First-principles data

## CaGa5 [F-43m]
PET-MAD-S 1.6 (machine-learned potential) results
average volume per atom: 20 A^3/atom

## Ga$_2$Al$_2$B$_3$As$_7$ [I-4m2], pressure: 10 GPa
PET-OMat-S (machine-learned potential) results
average volume per atom: 17 A^3/atom

## CrVO4-type PVO$_4$ [Cmcm]
GGA-PBE results
remark: not the ground state
average volume per atom: 11 A^3/atom
experimental value: volume 10.65 Å³/atom (diffraction)

## NaCl-type yttrium antimonide
r2SCAN meta-GGA results
average volume per atom: 30 A^3/atom
experimental value: volume 29.28 Å³/atom (diffraction)